Relaxed structures from a DFT study of interstitial Mn in GeO2 (P42/mnm)

They can include metastable forms and reference structures, such as a clean host or a free molecule. Learned potentials proposed many of the starting structures, and made any amorphous part.

A periodic cell (Ge78MnO156, charge +3, atomic moments summing to 3.9 μB), relaxed in r2SCAN:
235
Lattice="0 13.235 2.8701 -13.235 0 2.8701 8.8233 4.4117 11.4803" pbc="T T T"
O -5.27 0.865 1.432
Ge -2.254 2.262 1.439
O -0.89 5.292 1.443
O -0.905 0.871 1.458
O 1.364 1.376 2.823
O -7.401 1.437 2.869
O -3.075 1.368 2.868
O -5.73 3.095 2.869
O -1.35 3.076 2.864
Ge -4.404 4.435 2.875
Ge -0.028 4.448 2.888
O -7.458 5.775 2.869
O -3.073 5.764 2.871
O 1.34 5.769 2.872
O -5.75 7.471 2.869
O -1.365 7.461 2.871
Ge -0.041 8.777 2.871
O -3.094 10.141 2.872
O -1.423 11.799 2.872
O -9.712 0.806 4.204
O 0.887 12.434 4.205
Ge -2.209 2.216 4.307
Ge 2.199 2.211 4.317
Ge -6.56 2.264 4.332
O -12.403 3.627 4.305
O -7.949 3.568 4.304
O -3.549 3.562 4.308
O 0.857 3.557 4.294
O -9.68 5.265 4.309
O -5.262 5.268 4.318
O -0.868 5.275 4.321
Ge -11.029 6.618 4.305
Ge -6.586 6.61 4.312
Ge -2.217 6.607 4.313
Ge 2.21 6.608 4.311
O -7.933 7.943 4.296
O -3.547 7.954 4.307
O 0.861 7.968 4.308
O -9.656 9.609 4.305
O -5.253 9.654 4.319
O -0.871 9.666 4.305
Ge -6.57 10.973 4.301
Ge -2.26 10.969 4.333
O -3.554 12.371 4.309
Ge -11.046 2.406 4.35
O -7.502 1.365 5.709
O -1.342 3.063 5.74
O 3.07 3.06 5.738
Ge 0.004 4.405 5.748
O -7.455 5.765 5.747
O 1.346 5.754 5.741
O -10.159 7.462 5.741
O -1.356 7.462 5.745
O 3.068 7.467 5.744
Ge -8.77 8.755 5.742
Ge -0.031 8.788 5.748
O -11.903 10.138 5.739
O -7.476 10.163 5.743
O -10.072 11.712 5.739
O -5.771 11.891 5.74
O -1.323 11.874 5.711
Mn -11.029 13.236 5.742
Ge -4.403 13.244 5.741
Ge -8.468 13.27 5.739
Ge 0.003 13.253 5.745
O -10.134 3.08 5.762
O -5.743 3.074 5.767
Ge -8.785 4.444 5.75
Ge -4.389 4.415 5.753
O -3.062 5.756 5.752
O -5.743 7.464 5.752
Ge -4.396 8.782 5.752
O -3.073 10.155 5.768
O 1.307 10.161 5.758
Ge -6.625 2.199 7.18
O 0.861 3.55 7.179
O -7.953 3.558 7.179
O -3.541 3.552 7.187
O 5.281 3.556 7.185
O -9.671 5.272 7.179
O -5.255 5.264 7.188
O -0.857 5.262 7.185
O 3.55 5.263 7.178
Ge -6.588 6.6 7.194
Ge -2.197 6.602 7.188
Ge 2.203 6.61 7.177
O -7.934 7.941 7.189
O -3.538 7.947 7.19
O 0.853 7.957 7.177
O -9.657 9.608 7.174
O -5.252 9.653 7.177
O -0.866 9.675 7.176
O 3.545 9.682 7.153
Ge -11.012 10.831 7.217
Ge -6.566 10.976 7.181
Ge -2.193 11.035 7.181
Ge 2.206 11.034 7.179
O -7.921 12.368 7.196
O -3.545 12.381 7.166
O 0.874 12.397 7.15
O -5.273 14.098 7.175
O -0.853 14.104 7.161
O -5.748 3.059 8.616
O -1.342 3.061 8.617
O 3.063 3.062 8.615
Ge -8.817 4.411 8.617
Ge -4.405 4.401 8.62
Ge 0.002 4.403 8.614
Ge 4.405 4.412 8.613
O -3.061 5.748 8.626
O -7.463 5.752 8.623
O 1.338 5.751 8.618
O 5.749 5.769 8.617
O -5.742 7.469 8.627
O -1.34 7.464 8.621
O 3.059 7.472 8.609
Ge -8.796 8.784 8.626
Ge -4.389 8.811 8.619
Ge 0 8.823 8.61
Ge 4.389 8.836 8.601
O -7.479 10.166 8.602
O -3.059 10.175 8.612
O 1.34 10.182 8.599
O -10.191 11.866 8.558
O -5.748 11.878 8.604
O -1.339 11.896 8.603
O 3.061 11.899 8.594
Ge -8.829 13.226 8.612
Ge -4.406 13.235 8.608
Ge -0.003 13.244 8.606
Ge 4.405 13.246 8.602
O -3.063 14.585 8.605
O 1.342 14.586 8.604
Ge -2.207 6.612 10.042
Ge 2.192 6.612 10.039
Ge 6.567 6.67 10.039
O 0.865 7.973 10.045
O 5.252 7.993 10.043
O -5.275 9.685 10.03
O -0.854 9.69 10.043
O 3.538 9.7 10.03
Ge -6.622 11.034 10.036
Ge -2.204 11.037 10.044
Ge 2.197 11.045 10.031
O -7.978 12.379 10.029
O -3.551 12.384 10.043
O 0.857 12.385 10.035
O 5.255 12.384 10.033
O -9.703 14.085 10.017
O -5.281 14.092 10.036
O -0.861 14.097 10.041
O 3.54 14.095 10.034
Ge -2.205 15.438 10.043
Ge 2.204 15.444 10.048
O 0.853 3.543 10.059
O -3.532 3.561 10.074
O -5.257 5.268 10.062
O -0.874 5.25 10.07
O 3.544 5.266 10.055
Ge -6.612 6.614 10.055
O -7.959 7.962 10.061
O -3.545 7.965 10.067
Ge -4.406 4.421 11.48
Ge -0.003 4.394 11.475
Ge 4.402 4.403 11.48
O -3.044 5.78 11.532
O 1.323 5.773 11.51
O 5.771 5.756 11.481
O -5.755 7.481 11.489
O -1.308 7.486 11.462
O 3.073 7.492 11.453
O 7.476 7.485 11.478
Ge -4.438 8.862 11.465
Ge 0.03 8.86 11.472
Ge 4.396 8.865 11.468
O -7.492 10.179 11.464
O -3.068 10.18 11.476
O 1.356 10.186 11.475
O 5.744 10.183 11.468
O -5.772 11.896 11.468
O -1.346 11.893 11.479
O 3.062 11.892 11.468
O 7.455 11.882 11.474
Ge -4.418 13.237 11.474
Ge -0.004 13.241 11.472
Ge 4.388 13.232 11.467
O -7.487 14.588 11.476
O -3.07 14.587 11.482
O 1.342 14.584 11.481
O 5.743 14.573 11.454
O -5.314 5.28 12.895
Ge 2.259 6.679 12.888
Ge -2.222 6.815 12.874
O -3.577 8.038 12.916
O 0.871 7.981 12.915
O 5.253 7.993 12.901
O -5.301 9.706 12.901
O -0.861 9.679 12.913
O 3.548 9.694 12.913
Ge -6.647 11.048 12.897
Ge -2.211 11.039 12.91
Ge 2.218 11.04 12.907
Ge 6.587 11.038 12.908
O -3.564 12.375 12.911
O 0.868 12.372 12.899
O 5.262 12.379 12.902
O -5.282 14.09 12.912
O -0.857 14.089 12.926
O 3.548 14.085 12.913
O 7.949 14.079 12.917
Ge -6.609 15.449 12.912
Ge -2.198 15.436 12.904
Ge 2.208 15.431 12.914
Ge 6.56 15.382 12.89
O 5.273 16.785 12.916
O -0.888 5.213 13.016
Ge -4.465 8.891 14.348
O -3.076 10.185 14.349
O -1.34 11.878 14.348
Ge -4.449 13.204 14.34
Ge 0.028 13.199 14.332
Ge 4.404 13.212 14.345
O -3.101 14.567 14.328
O -3.163 5.936 14.352
O -1.332 7.51 14.352
Ge 0.041 8.87 14.35
O 1.35 14.57 14.357
O -5.733 16.282 14.383
O -1.363 16.271 14.397
O 3.075 16.279 14.353
Ge 8.469 17.612 14.352
Ge -2.189 15.243 15.741
O -3.554 12.382 15.782
O 0.905 16.776 15.763
O -3.522 16.841 15.888

A periodic cell (Ge78MnO156, charge +2, atomic moments summing to 4.8 μB), relaxed in r2SCAN with forces of up to 0.13 eV/Å left:
235
Lattice="0 13.235 2.8701 -13.235 0 2.8701 8.8233 4.4117 11.4803" pbc="T T T"
O -5.267 0.865 1.432
Ge -2.245 2.253 1.442
O -0.89 5.295 1.442
O -0.917 0.864 1.461
O 1.356 1.372 2.831
O -7.397 1.416 2.869
O -3.078 1.367 2.872
O -5.734 3.092 2.87
O -1.35 3.078 2.868
Ge -4.404 4.432 2.876
Ge -0.027 4.451 2.889
O -7.461 5.769 2.868
O -3.072 5.766 2.872
O 1.338 5.776 2.877
O -5.752 7.471 2.868
O -1.364 7.468 2.873
Ge -0.033 8.79 2.872
O -3.091 10.145 2.872
O -9.667 0.847 4.248
O 0.841 12.393 4.249
Ge -2.207 2.214 4.307
Ge 2.195 2.211 4.313
Ge -6.569 2.255 4.329
Ge -11.058 2.38 4.336
O -12.394 3.645 4.317
O -7.952 3.564 4.305
O -3.547 3.563 4.309
O 0.853 3.56 4.298
O -9.68 5.268 4.309
O -5.262 5.271 4.316
O -0.869 5.279 4.323
Ge -11.03 6.618 4.305
Ge -6.593 6.609 4.311
Ge -2.216 6.614 4.313
Ge 2.209 6.613 4.311
O -7.935 7.942 4.298
O -3.552 7.955 4.306
O 0.858 7.968 4.311
O -9.666 9.593 4.293
O -5.261 9.658 4.315
O -0.872 9.672 4.307
Ge -6.58 10.985 4.299
Ge -2.254 10.981 4.33
O -3.558 12.373 4.309
O -7.483 1.366 5.725
O -1.343 3.064 5.741
O 3.065 3.063 5.738
Ge -8.797 4.435 5.749
Ge 0.003 4.408 5.749
O -7.458 5.758 5.746
O 1.344 5.755 5.742
O -10.159 7.461 5.742
O -5.745 7.463 5.75
O -1.356 7.469 5.746
O 3.069 7.462 5.749
Ge -8.78 8.768 5.741
Ge -4.403 8.79 5.749
Ge -0.024 8.799 5.748
O -11.903 10.135 5.74
O -7.475 10.163 5.741
O -10.008 11.64 5.739
O -5.764 11.885 5.74
O -1.343 11.874 5.726
Mn -11.03 13.236 5.743
Ge -4.407 13.242 5.742
Ge 0 13.238 5.744
Ge -8.513 13.26 5.739
O -10.152 3.083 5.758
O -5.743 3.078 5.763
Ge -4.392 4.416 5.752
O -3.062 5.758 5.752
O -3.078 10.155 5.763
O 1.324 10.158 5.756
Ge -6.621 2.204 7.181
O -7.958 3.556 7.18
O -3.542 3.553 7.185
O 0.86 3.551 7.18
O 5.273 3.553 7.181
O -9.675 5.273 7.18
O -5.257 5.265 7.187
O -0.859 5.266 7.183
O 3.548 5.264 7.177
Ge -6.595 6.6 7.191
Ge -2.2 6.608 7.188
Ge 2.201 6.61 7.178
O -7.935 7.941 7.186
O -3.544 7.951 7.187
O 0.853 7.958 7.178
O -9.667 9.593 7.186
O -5.259 9.657 7.177
O -0.865 9.678 7.177
O 3.549 9.68 7.159
Ge -11.002 10.859 7.204
Ge -6.577 10.987 7.182
Ge -2.201 11.032 7.182
Ge 2.208 11.034 7.176
O -7.909 12.376 7.199
O -3.55 12.38 7.171
O 0.869 12.389 7.16
O -5.271 14.099 7.178
O -0.856 14.1 7.164
O -5.752 3.062 8.616
O -1.341 3.062 8.614
O 3.061 3.063 8.613
Ge -8.821 4.411 8.615
Ge -4.405 4.402 8.619
Ge 0.001 4.408 8.614
Ge 4.405 4.412 8.61
O -7.465 5.751 8.622
O -3.064 5.751 8.623
O 1.34 5.755 8.616
O 5.747 5.769 8.613
O -5.746 7.467 8.624
O -1.344 7.47 8.62
O 3.061 7.475 8.608
Ge -8.798 8.785 8.626
Ge -4.396 8.812 8.617
Ge -0.001 8.824 8.611
Ge 4.394 8.836 8.603
O -7.479 10.166 8.605
O -3.063 10.173 8.612
O 1.342 10.178 8.6
O -10.184 11.871 8.568
O -5.748 11.879 8.608
O -1.343 11.894 8.604
O 3.062 11.897 8.597
Ge -8.826 13.24 8.611
Ge -4.407 13.236 8.611
Ge -0.003 13.241 8.606
Ge 4.403 13.246 8.603
O -3.063 14.585 8.608
O 1.339 14.586 8.605
O 3.548 5.269 10.05
Ge -2.211 6.614 10.043
Ge 2.199 6.617 10.039
Ge 6.576 6.661 10.038
O 0.863 7.971 10.044
O 5.257 7.991 10.043
O -5.278 9.687 10.03
O -0.855 9.69 10.042
O 3.541 9.698 10.033
Ge -6.624 11.037 10.038
Ge -2.204 11.038 10.043
Ge 2.197 11.041 10.032
O -7.976 12.382 10.033
O -3.55 12.384 10.043
O 0.857 12.382 10.037
O 5.255 12.383 10.034
O -9.7 14.092 10.027
O -5.275 14.096 10.04
O -0.862 14.097 10.04
O 3.54 14.095 10.036
Ge -2.205 15.439 10.045
Ge 2.203 15.444 10.045
O 0.854 3.549 10.056
O -3.536 3.556 10.064
O -5.259 5.266 10.059
O -0.871 5.259 10.06
Ge -6.611 6.612 10.054
O -7.958 7.961 10.061
O -3.551 7.968 10.062
Ge -4.409 4.408 11.48
Ge -0.001 4.41 11.476
Ge 4.404 4.407 11.478
O -3.052 5.778 11.523
O 1.342 5.775 11.495
O 5.763 5.764 11.481
O -5.757 7.482 11.486
O -1.326 7.489 11.465
O 3.076 7.494 11.458
O 7.473 7.486 11.479
Ge 0.021 8.849 11.473
Ge -4.438 8.863 11.465
Ge 4.401 8.859 11.471
O -7.491 10.181 11.467
O -3.071 10.186 11.472
O 1.354 10.18 11.474
O 5.744 10.186 11.471
O -5.771 11.897 11.47
O -1.346 11.892 11.479
O 3.061 11.89 11.468
O 7.457 11.89 11.475
Ge -4.416 13.237 11.476
Ge -0.005 13.24 11.471
Ge 4.389 13.233 11.469
O -7.485 14.587 11.476
O -3.066 14.585 11.482
O 1.341 14.584 11.479
O 5.741 14.571 11.459
O -5.327 5.273 12.892
Ge 2.252 6.669 12.891
Ge -2.234 6.789 12.887
O 0.87 7.977 12.913
O 5.259 7.991 12.905
O -3.569 8.055 12.905
O -5.301 9.707 12.905
O -0.86 9.681 12.91
O 3.551 9.693 12.915
Ge -6.642 11.048 12.9
Ge -2.211 11.035 12.909
Ge 2.216 11.034 12.907
Ge 6.592 11.04 12.91
O -3.562 12.376 12.911
O 0.868 12.37 12.897
O 5.26 12.378 12.905
O -5.279 14.092 12.912
O -0.854 14.088 12.922
O 3.545 14.086 12.912
O 7.951 14.084 12.916
Ge -6.616 15.445 12.911
Ge -2.196 15.437 12.907
Ge 2.205 15.434 12.914
Ge 6.568 15.393 12.892
O 5.269 16.785 12.913
O -0.843 5.253 12.972
Ge -4.458 8.88 14.349
Ge 0.032 8.859 14.349
O -3.077 10.187 14.349
O -1.339 11.873 14.344
Ge -4.439 13.214 14.342
Ge 0.025 13.198 14.332
Ge 4.402 13.217 14.345
O -3.084 14.566 14.332
O 3.076 16.282 14.349
O -3.227 6.01 14.352
O -1.333 7.514 14.351
O 1.349 14.57 14.352
O 7.396 16.233 14.352
O -5.753 16.283 14.367
O -1.357 16.276 14.389
Ge 8.511 17.623 14.352
O -3.557 12.381 15.782
Ge -2.178 15.27 15.755
O -3.568 16.802 15.843
O 0.916 16.785 15.76

A periodic cell (Ge78MnO156, charge +4, atomic moments summing to 2.9 μB), relaxed in r2SCAN:
235
Lattice="0 13.235 2.8701 -13.235 0 2.8701 8.8233 4.4117 11.4803" pbc="T T T"
O -5.277 0.862 1.432
Ge -2.265 2.274 1.442
O -0.897 5.294 1.446
O -0.896 0.876 1.471
O 1.358 1.386 2.824
O -7.438 1.435 2.868
O -3.075 1.37 2.867
O -5.739 3.085 2.868
O -1.354 3.079 2.865
Ge -4.411 4.435 2.875
Ge -0.033 4.454 2.891
O -3.079 5.764 2.871
O 1.339 5.77 2.871
O -5.743 7.472 2.869
O -1.364 7.457 2.871
Ge -4.411 8.801 2.866
Ge -0.041 8.772 2.871
O -3.083 10.152 2.873
O -1.385 11.801 2.873
O -9.81 0.744 4.14
O 0.985 12.496 4.141
Ge -2.217 2.224 4.31
Ge 2.204 2.216 4.321
Ge -6.569 2.26 4.329
O -12.416 3.633 4.301
O -7.952 3.568 4.3
O -3.557 3.56 4.306
O 0.86 3.559 4.291
O -9.685 5.26 4.308
O -5.267 5.262 4.317
O -0.869 5.274 4.323
Ge -11.028 6.618 4.305
Ge -6.58 6.609 4.311
Ge -2.218 6.605 4.313
Ge 2.213 6.605 4.31
O -7.925 7.941 4.294
O -3.539 7.958 4.306
O 0.869 7.973 4.306
O -9.641 9.602 4.309
O -5.242 9.655 4.32
O -0.866 9.667 4.303
Ge -6.558 10.962 4.299
Ge -2.249 10.973 4.332
O -3.546 12.374 4.308
Ge -11.066 2.427 4.351
O -7.535 1.361 5.695
O -1.345 3.066 5.74
O 3.077 3.058 5.739
Ge -8.781 4.446 5.749
Ge 0.006 4.405 5.746
O -7.454 5.767 5.745
O 1.346 5.754 5.741
O -10.154 7.458 5.741
O -1.353 7.459 5.744
O 3.072 7.465 5.743
Ge -8.757 8.74 5.741
Ge -0.031 8.785 5.747
O -11.894 10.147 5.739
O -7.474 10.164 5.742
O -10.06 11.723 5.739
O -5.781 11.896 5.739
O -1.291 11.88 5.698
Mn -11.03 13.235 5.739
Ge -8.455 13.235 5.738
Ge -4.403 13.245 5.74
O -10.125 3.064 5.755
O -5.753 3.065 5.765
Ge -4.392 4.413 5.751
O -3.064 5.755 5.751
O -5.737 7.463 5.751
Ge -4.385 8.779 5.751
O -3.062 10.164 5.767
O 1.3 10.178 5.751
Ge -0.002 13.285 5.769
O 0.88 12.408 7.146
Ge -6.632 2.196 7.179
O 0.862 3.548 7.176
O -7.953 3.556 7.178
O -3.543 3.55 7.183
O 5.293 3.56 7.189
O -9.673 5.266 7.177
O -5.256 5.26 7.185
O -0.857 5.26 7.183
O 3.552 5.261 7.179
Ge -6.582 6.598 7.193
Ge -2.195 6.599 7.185
Ge 2.204 6.609 7.176
O -7.926 7.939 7.191
O -3.53 7.948 7.19
O 0.858 7.962 7.176
O -9.644 9.602 7.17
O -5.242 9.652 7.174
O -0.862 9.676 7.174
O 3.541 9.68 7.151
Ge -10.991 10.81 7.219
Ge -6.556 10.964 7.183
Ge -2.184 11.037 7.181
Ge 2.203 11.032 7.183
O -7.929 12.363 7.207
O -3.539 12.384 7.161
O -5.284 14.093 7.172
O -0.858 14.113 7.174
O -5.745 3.058 8.615
O -1.344 3.06 8.616
O 3.069 3.061 8.616
Ge -8.812 4.412 8.618
Ge -4.403 4.4 8.612
Ge 0.001 4.4 8.606
Ge 4.407 4.413 8.615
O -3.059 5.747 8.625
O 1.335 5.75 8.618
O -7.463 5.755 8.621
O 5.751 5.771 8.619
O -5.739 7.471 8.626
O -1.335 7.46 8.62
O 3.056 7.47 8.611
Ge -8.791 8.779 8.629
Ge -4.381 8.81 8.618
Ge 0.001 8.824 8.61
Ge 4.382 8.838 8.603
O -7.478 10.165 8.602
O -3.056 10.178 8.61
O 1.336 10.187 8.601
O -10.185 11.858 8.559
O -5.75 11.876 8.602
O -1.335 11.898 8.602
O 3.061 11.9 8.595
Ge -8.825 13.195 8.633
Ge -4.406 13.235 8.606
Ge -0.001 13.247 8.614
Ge 4.405 13.247 8.609
O -3.069 14.587 8.605
O 1.345 14.587 8.604
O 0.859 3.535 10.047
O -5.261 5.275 10.049
Ge -2.203 6.614 10.038
Ge 2.185 6.61 10.04
Ge 6.556 6.683 10.037
O 0.862 7.972 10.047
O 5.242 7.995 10.047
O -5.273 9.685 10.025
O -0.857 9.686 10.044
O 3.531 9.7 10.031
Ge -6.617 11.028 10.039
Ge -2.204 11.038 10.044
Ge 2.196 11.049 10.035
O -7.972 12.373 10.041
O -3.551 12.386 10.041
O 0.857 12.388 10.038
O 5.257 12.388 10.036
O -9.707 14.076 10.013
O -5.292 14.087 10.031
O -0.862 14.1 10.044
O 3.544 14.097 10.037
Ge -2.206 15.438 10.041
Ge 2.207 15.445 10.049
O -3.527 3.571 10.078
O -0.879 5.239 10.074
O 3.54 5.264 10.06
Ge -6.617 6.621 10.052
O -7.961 7.963 10.065
O -3.54 7.967 10.07
Ge 0.003 4.363 11.452
Ge 4.403 4.403 11.481
Ge 8.454 4.413 11.483
Ge -4.41 4.452 11.458
O -3.05 5.79 11.531
O 1.292 5.768 11.523
O 5.782 5.751 11.483
O -5.756 7.483 11.489
O -1.299 7.469 11.469
O 3.062 7.484 11.454
O 7.474 7.483 11.479
Ge -4.443 8.869 11.462
Ge 0.032 8.863 11.473
Ge 4.386 8.868 11.469
O -7.495 10.177 11.465
O -3.071 10.182 11.478
O 1.354 10.188 11.477
O 5.738 10.184 11.47
O -5.771 11.893 11.47
O -1.345 11.893 11.479
O 3.066 11.893 11.47
O 7.456 11.881 11.475
Ge -4.422 13.237 11.472
Ge -0.005 13.243 11.474
Ge 4.393 13.235 11.47
O -7.489 14.59 11.477
O -3.075 14.59 11.481
O 1.346 14.581 11.481
O 5.754 14.582 11.456
O -5.305 5.284 12.884
Ge 2.25 6.675 12.89
Ge -2.243 6.838 12.872
O -3.59 8.045 12.92
O 0.867 7.982 12.918
O 5.242 7.993 12.9
O -5.308 9.708 12.899
O -0.868 9.675 12.914
O 3.54 9.69 12.915
Ge -6.652 11.05 12.898
Ge -2.212 11.042 12.91
Ge 2.22 11.043 12.907
Ge 6.582 11.039 12.909
O -3.561 12.382 12.913
O 0.87 12.373 12.897
O 5.268 12.386 12.903
O -5.281 14.092 12.913
O -0.859 14.088 12.93
O 3.558 14.088 12.915
O 7.954 14.08 12.92
Ge -2.202 15.432 12.9
Ge 2.217 15.424 12.911
Ge 6.57 15.387 12.892
Ge -6.602 15.452 12.912
O 5.284 16.79 12.919
O -0.985 5.152 13.079
Ge -4.478 8.907 14.348
Ge 0.043 8.876 14.35
O -3.08 10.189 14.349
O 1.365 10.191 14.349
O -1.337 11.877 14.349
Ge -4.452 13.202 14.341
Ge 0.035 13.193 14.329
O -3.109 14.583 14.336
O -3.175 5.925 14.351
O -1.34 7.5 14.351
O 1.354 14.569 14.356
O -5.7 16.287 14.397
O -1.357 16.262 14.397
O 3.076 16.278 14.354
Ge -2.167 15.22 15.739
O -3.548 12.388 15.782
O 0.897 16.772 15.751
O -3.425 16.902 15.95

A periodic cell (Ge78MnO156, charge +1, atomic moments summing to 3.8 μB), relaxed in r2SCAN with forces of up to 0.12 eV/Å left:
235
Lattice="0 13.235 2.8701 -13.235 0 2.8701 8.8233 4.4117 11.4803" pbc="T T T"
O -5.272 0.862 1.43
O -0.883 5.289 1.435
Ge -2.261 2.274 1.461
O -0.966 0.876 1.555
O 1.348 1.381 2.833
O -7.468 1.38 2.869
O -3.111 1.387 2.884
O -10.076 3.145 2.871
O -5.75 3.072 2.87
O -1.362 3.097 2.879
Ge -4.418 4.424 2.882
Ge -8.775 4.464 2.87
Ge -0.015 4.452 2.885
O -7.455 5.781 2.872
O -3.076 5.763 2.874
O 1.346 5.783 2.88
O -5.752 7.475 2.872
O -1.363 7.477 2.873
Ge -0.015 8.807 2.872
O -3.092 10.135 2.871
O -9.742 0.824 4.26
Ge -6.608 2.226 4.314
Ge -2.205 2.207 4.307
Ge 2.19 2.205 4.304
Ge -10.995 2.366 4.321
O -7.934 3.586 4.314
O -3.553 3.562 4.309
O 0.855 3.565 4.301
O -12.364 3.654 4.332
O -9.662 5.296 4.317
O -5.271 5.272 4.316
O -0.864 5.286 4.319
Ge -11.024 6.624 4.307
Ge -6.596 6.619 4.315
Ge -2.219 6.618 4.312
Ge 2.209 6.621 4.314
O -7.94 7.951 4.3
O -3.561 7.958 4.311
O 0.85 7.959 4.311
O -9.651 9.627 4.302
O -5.275 9.67 4.314
O -0.864 9.676 4.312
Ge -6.608 11.012 4.304
Ge -2.257 10.971 4.339
O -3.561 12.371 4.313
O 0.906 12.231 4.467
O -7.505 1.363 5.727
O -5.752 3.062 5.748
O -1.343 3.063 5.737
O 3.065 3.061 5.731
Ge -8.795 4.441 5.749
Ge -4.402 4.408 5.745
Ge 0.003 4.412 5.746
O -7.46 5.769 5.749
O -3.068 5.759 5.748
O 1.347 5.757 5.743
O -10.162 7.478 5.745
O -1.361 7.474 5.746
Ge -8.786 8.782 5.744
O -11.873 10.13 5.74
O -7.479 10.167 5.743
O -10.112 11.785 5.739
O -5.765 11.885 5.74
O -1.36 11.872 5.74
Mn -11.594 13.128 5.746
Ge -8.719 13.246 5.739
Ge -4.419 13.242 5.745
O -10.139 3.087 5.764
O -5.751 7.47 5.751
O 3.067 7.471 5.751
Ge -4.418 8.804 5.751
Ge -0.014 8.798 5.755
O 1.381 10.078 5.796
O -3.085 10.152 5.767
Ge 0.033 13.206 5.77
Ge -6.626 2.202 7.172
O -3.545 3.548 7.172
O -7.954 3.564 7.179
O 0.863 3.556 7.177
O 5.27 3.554 7.177
O -9.67 5.283 7.181
O -5.265 5.263 7.177
O -0.86 5.267 7.18
O 3.541 5.26 7.174
Ge -6.6 6.606 7.191
Ge -2.206 6.612 7.186
Ge 2.201 6.611 7.182
O -7.941 7.947 7.187
O 0.838 7.933 7.19
O -3.554 7.956 7.184
O -9.653 9.625 7.181
O -5.275 9.67 7.18
O -0.864 9.676 7.181
O 3.563 9.668 7.18
Ge -11.006 10.884 7.238
Ge -6.606 11.016 7.181
Ge -2.204 11.033 7.186
Ge 2.218 11.014 7.193
O -7.949 12.385 7.181
O -3.558 12.381 7.172
O 0.877 12.37 7.202
O -5.288 14.091 7.178
O -0.851 14.09 7.17
O -5.756 3.06 8.604
O -1.334 3.053 8.599
O 3.065 3.062 8.609
Ge -8.824 4.41 8.613
Ge -4.407 4.4 8.603
Ge 0 4.408 8.613
Ge 4.404 4.413 8.608
O -7.467 5.751 8.618
O -3.07 5.752 8.615
O 1.345 5.751 8.619
O 5.718 5.79 8.6
O -5.747 7.467 8.62
O -1.353 7.469 8.623
O 3.066 7.468 8.615
Ge -8.801 8.796 8.627
Ge -4.404 8.821 8.614
Ge -0.005 8.817 8.613
Ge 4.402 8.826 8.605
O -7.481 10.171 8.609
O -3.064 10.174 8.612
O 1.35 10.163 8.615
O -10.124 11.825 8.623
O -5.761 11.886 8.607
O -1.347 11.895 8.61
O 3.073 11.884 8.612
Ge -8.842 13.229 8.606
Ge -4.416 13.236 8.608
Ge -0.002 13.239 8.615
Ge 4.406 13.241 8.602
O -3.065 14.582 8.605
O 1.339 14.588 8.607
O -3.531 3.536 10.019
O 0.868 3.56 10.049
O -5.258 5.254 10.048
Ge -6.607 6.606 10.049
Ge -2.221 6.61 10.048
Ge 2.196 6.614 10.047
Ge 6.565 6.681 10.02
O 0.867 7.972 10.046
O -5.275 9.693 10.033
O -0.85 9.694 10.042
O 3.542 9.689 10.038
Ge -6.627 11.037 10.042
Ge -2.204 11.038 10.042
Ge 2.201 11.036 10.037
O -7.962 12.393 10.04
O -3.558 12.38 10.038
O 0.864 12.379 10.042
O 5.26 12.38 10.037
O -9.704 14.086 10.032
O -5.28 14.092 10.039
O -0.856 14.095 10.04
O 3.541 14.092 10.036
Ge -2.203 15.436 10.037
Ge 2.206 15.446 10.04
O -0.876 5.256 10.055
O 3.551 5.268 10.055
O -7.953 7.959 10.053
O -3.554 7.971 10.053
O 5.251 7.989 10.056
Ge -4.374 4.375 11.451
Ge -0.017 4.4 11.481
Ge 4.4 4.4 11.481
Ge 8.283 4.51 11.481
O 5.798 5.739 11.482
O -3.061 5.787 11.518
O 1.326 5.769 11.494
O -5.767 7.5 11.475
O -1.314 7.493 11.457
O 3.07 7.478 11.473
O 7.486 7.464 11.482
Ge -4.425 8.862 11.468
Ge 0.024 8.853 11.473
Ge 4.383 8.858 11.478
O -7.485 10.173 11.475
O -3.064 10.189 11.468
O 1.36 10.183 11.477
O 5.739 10.182 11.477
O -5.771 11.892 11.473
O -1.344 11.897 11.474
O 3.067 11.886 11.473
O 7.456 11.89 11.478
Ge -4.417 13.231 11.473
Ge 0.005 13.235 11.47
Ge 4.393 13.229 11.47
O -7.488 14.589 11.475
O -3.059 14.57 11.467
O 1.348 14.584 11.474
O 5.738 14.565 11.453
O -5.375 5.283 12.797
Ge 2.215 6.639 12.907
Ge -2.17 6.775 12.9
O 0.889 7.997 12.906
O 5.247 7.993 12.906
O -3.538 8.064 12.891
O -5.295 9.698 12.915
O -0.84 9.707 12.906
O 3.543 9.691 12.923
Ge -6.636 11.039 12.907
Ge -2.204 11.037 12.907
Ge 2.216 11.041 12.91
Ge 6.597 11.037 12.914
O -3.573 12.351 12.901
O 0.876 12.372 12.903
O 5.258 12.375 12.909
O -5.276 14.089 12.908
O -0.837 14.079 12.903
O 3.544 14.087 12.911
O 7.96 14.088 12.91
Ge -6.616 15.444 12.903
Ge -2.186 15.419 12.89
Ge 2.202 15.439 12.911
Ge 6.567 15.382 12.883
O 5.266 16.781 12.911
O -0.915 5.233 12.958
Ge -4.425 8.86 14.349
O -1.339 11.888 14.346
Ge -4.426 13.21 14.336
Ge 0.022 13.212 14.333
Ge 4.397 13.222 14.35
O -3.027 14.486 14.292
O -1.297 16.232 14.333
O -3.11 6.143 14.35
O -3.063 10.189 14.35
O 1.349 14.576 14.351
O 7.371 16.222 14.351
O -5.769 16.28 14.351
O 3.067 16.287 14.351
O -3.501 16.644 15.627
Ge -2.182 15.296 15.721
O -3.561 12.37 15.784
O 0.877 16.794 15.777
